formula  symmetry  case  expt.  functional  remark  result
Y2AlGaO6  R3  -  -  r²SCAN  -  density 5.259 g/cm³; mean distance to the nearest neighbour 2.006 Å; lattice constant a 5.379 Å; lattice constant c 14.01 Å; mean distance from the Al site to its 6 nearest neighbours 1.964 Å
Ga4PAs3  R3m  +0.5% biaxial strain in the (0001) plane  -  GFN1-xTB (tight binding)  -  energy relative to the unstrained cell 0.469 meV/atom; mean in-plane stress, positive in tension 0.624 GPa
Y3BiO4Se2  Amm2  +0.5% biaxial strain parallel to (010)  -  LDA  -  mean electron effective mass 0.98 m_e
wurtzite InAs  P63mc  -  InAs (P63mc): highest zone-centre phonon 217.2 cm⁻¹ (nanostructure, 78 K, Raman scattering)  PET-OMAD-S (machine-learned potential)  without LO-TO splitting  highest zone-center phonon frequency 209 cm-1